hexagonal boron monophosphide [P6_3/mmc]
functional: r2SCAN+rVV10
incompressibility: 72 GPa
expt.: BP (zinc blende, F-43m): bulk modulus 174 GPa (powder, 300 K, XRD in diamond anvil cell)

rhombohedral TiNbO4 [R-3m]
functional: MACE-MPA-0 (machine-learned potential)
incompressibility: 235 GPa

cubic elemental rhodium [Fm-3m]
functional: DFT (LDA)
incompressibility: 323 GPa
expt.: bulk modulus 270.4 GPa (measurement temperature between 1 and 300 K)

trigonal ordered CdSe0.5Te0.5 [P3m1]
functional: DFT (PBEsol)
incompressibility: 46 GPa

rhombohedral Li2TaAsO6 [R-3]
functional: MACE-MPA-0+D3(BJ) (machine-learned potential)
incompressibility: 169 GPa

beta-iron monoselenide [P4/nmm]
functional: DFT (LDA)
remark: doubtful: the cells may be in different spin or electronic states, so their differences needn't come from the stated change
incompressibility: 69 GPa
expt.: bulk modulus 31 GPa (high-resolution neutron powder diffraction)

InGa3N3As [Amm2]
functional: MACE-MPA-0 (machine-learned potential)
incompressibility: 91 GPa

orthorhombic KLaSn2O6 [Pmm2]
functional: MACE-MPA-0 (machine-learned potential)
incompressibility: 148 GPa

tetragonal Sr2PbTiO6 [P4mm]
functional: SevenNet-l3i5 (machine-learned potential)
incompressibility: 57 GPa

monoclinic Co2NiAl [C2/m]
functional: PET-OMat-S (machine-learned potential)
incompressibility: 167 GPa

Ba2ZrSnO6 [P4/mmm]
functional: rigid-ion Morse (force field)
incompressibility: 167 GPa

monoclinic Ta2NbWSe8 [P2/m]
functional: PET-MAD-S 1.6 (machine-learned potential)
incompressibility: 54 GPa

hexagonal Pd6Ge2Si [P-6]
functional: DFT (PBEsol)
incompressibility: 179 GPa

trigonal trimagnesium diarsenide
functional: PBEsol+SOC
incompressibility: 56 GPa

α-Rh2As
functional: DFT (r2SCAN)
incompressibility: 211 GPa

cubic perovskite YAlO3 [Pm-3m]
functional: DFT (r2SCAN)
incompressibility: 222 GPa
expt.: YAlO3 (Pnma): bulk modulus 200.4 GPa